Hg2SeTe (space group R3m, no. 160), neutral Se on the Hg site (next to 4 Te), 32-atom cell, from the pure elements by TM (remark: doubtful: it includes the strain energy of another functional's geometry) → formation energy 0.76 eV
Ga2Gd(11-20) surface (space group P6/mmm, no. 191), 8.4 Å film by r²SCAN → density of states within about 0.2 eV of the Fermi level 0.696 states/eV per atom, spin polarisation near the Fermi level -10.69 %, largest spin moment on one atom 6.927 μB
MoS3SeW, Se-site Br in a sheet, 1 in 6 by rev-vdW-DF2 (remark: doubtful) → work function 3.95 eV
Sc4Ni4Ga3Si (space group P2/m) by PBEsol → density of states within about 0.4 eV of the Fermi level 0.739 states/eV per atom, shear modulus (Hill average) 72.55 GPa, Young's modulus (Hill average) 184.3 GPa, highest zone-centre vibration of the computed cell 374.5 cm⁻¹, energy of mixing from ScNiGa and ScNiSi in the Imma structure 0.925 meV/atom, Poisson's ratio (Hill average) 0.270
AlIn7P8 (space group Fmm2, no. 42), neutral native P interstitial, 32-atom cell, from the pure elements by MACE-MPA-0+D3(BJ) (machine-learned potential) → formation energy 2.53 eV
F7RbTl2(100) surface (space group Cmmm, no. 65), 13.8 Å film by N12 → ionization energy 8.70 eV
AlCaGaIr(11-20) surface (space group R3m, no. 160), 8.5 Å film by vdW-DF-cx → density of states within about 0.2 eV of the Fermi level 0.711 states/eV per atom
Ge3Si4Sn3 (space group Cm, no. 8), Ge-site P (next to 1 Ge, 1 Si and 2 Sn), 1 in 9 by r²SCAN → lattice constant a 13.64 Å, lattice constant b 4.139 Å, lattice constant c 10.07 Å, mean distance from the doped site to its 4 nearest neighbours 2.490 Å, change in volume per atom -0.558 %
PdGa5 (space group I4/mcm), Ni substituting for Pd, 1 in 4 by r2SCAN+rVV10 (remark: doubtful) → density of states within about 0.4 eV of the Fermi level 0.222 states/eV per atom
ScGeO (space group P4/nmm), Cl substituting for O, 1 in 8 by r²SCAN → density of states within about 0.4 eV of the Fermi level 0.199 states/eV per atom
stannite CCdTS (space group I-42m, no. 121), Cu-site Ag, 1 in 8 by CAM-B3LYP (remark: doubtful) → calculated widest gap near the Fermi level 3.672 eV; vs expt.: undoped Cu2CdSnS4 (I-42m): band gap 1.45 eV
BiCr4Se8 (space group R-3m, no. 166), Cr-site Al (site 1 of 2), 1 in 8 by PBEsol → density of states within about 0.4 eV of the Fermi level 0.451 states/eV per atom, spin polarisation near the Fermi level 81.02 %, net spin moment of the cell 19.14 μB, largest spin moment on one atom 2.933 μB
SScSe(100) surface (space group P21, no. 4), 7.4 Å film by PBEsol (remark: doubtful: differences from other cells or methods may come from unequal k-meshes, smearings or other settings) → surface energy 0.62 J/m2
As2MgNi4 (space group P42/mnm, no. 136), neutral Ni on the Mg site, 28-atom cell by v2-sregTM → density of states within about 0.4 eV of the Fermi level 0.631 states/eV per atom
V2Ni9Ga (space group P4/mmm), Zn substituting for Ga, 1 in 4 by PBEsol (remark: doubtful) → net spin moment of the cell 0.000 μB
CuNi3 (space group P4/mmm, no. 123), Cu-site Ag, 1 in 8 by PBEsol+DMFT → largest lasting moment of a d shell in the paramagnet 0.313 μB, largest instantaneous moment of a d shell 1.032 μB
YScO3 (space group Pnma), (001) surface, 8.1 Å film by TM → electron affinity 2.39 eV
Sc3SeS2 (space group Immm) by PBEsol → bulk modulus 102 GPa
SrPo (space group Fm-3m) by r2SCAN+D3(BJ)-ATM → mean electronic relative permittivity 6.148, long-wavelength refractive index (mean over directions) 2.479, birefringence (extraordinary less ordinary index) 0.000
CaMgN3Ta (space group P21/m, no. 11) by BEEF-vdW → mean electron effective mass 0.53 m_e
Ca2LuO6Sb(11-20) surface (space group R-3, no. 148), 8.6 Å film by r²SCAN → electron affinity 3.25 eV
SrAgCu2Sb2 (space group P-3m1), (10-10) surface, 7.6 Å film by PBEsol → calculated band gap 0.00 eV
Ir8V(110) surface (space group I4/mmm, no. 139), 11.4 Å film by HSEsol → work function 5.44 eV
Co2FePt (space group P4mm, no. 99), neutral missing Fe atom, 32-atom cell, from the pure elements by PBEsol → formation energy 1.92 eV
IrRuScTa (space group F-43m, no. 216), Ta-site Hf, 1 in 8 by r2SCAN+SOC → density of states within about 0.4 eV of the Fermi level 0.756 states/eV per atom
Al5CaNiPd(010) surface (space group Imm2, no. 44), 10.9 Å film by SevenNet-0 (machine-learned potential) → surface energy 1.05 J/m2
B-Ta2O5 (space group C2/c), (001) surface, 10.7 Å film by HSEsol → electron affinity 5.23 eV; vs expt.: Ta2O5 (phase not stated): electron affinity 3.3 eV
Br2I2Pt (space group P-1, no. 2), neutral missing Br atom (site 2 of 2), 30-atom cell, from the pure elements by rVV10 → formation energy 1.33 eV
AlBiS2 (space group C2/m), Pb substituting for Al, 1 in 8 by r²SCAN (remark: doubtful) → substitution energy 3.48 eV
In2MnRuSn2 (space group P4212, no. 90) by MACE-MPA-0 (machine-learned potential) → bulk modulus 71 GPa
Bi3O6Sc (space group P21/c, no. 14) by OFR2 → hole mass (harmonic mean over directions) 0.962 m_e
lithium niobite (LiNbO2) (space group P63/mmc, no. 194), Nb-site Cu, 1 in 8 by mBEEF (remark: doubtful: it includes the strain energy of another functional's geometry) → substitution energy 4.94 eV